* 6H-SiC (P63mc), N substituting for C (site 2 of 3), 4.17% N: r²SCANh calculated energy gap between occupied and unoccupied states 0.000 eV
* cubic Tl₃SbS₄ (I4̄3m): AM05 mean atomic volume 28.8 Å³/atom [measured: Tl3SbS4 (P1): volume 27.74 Å³/atom (diffraction)]
* orthorhombic ZrNiSi₂ (Pmn2₁): DFT-PBEsol D(E) averaged from about 0.2 eV below to about 0.2 eV above EF 0.296 states/eV per atom
* rutile SnO2 (P42/mnm), (100) surface, 7.2 Å film: HSE06@PBE E_vac − E_CBM 6.15 eV [measured: SnO2 (P42/mnm): electron affinity 4.45 eV]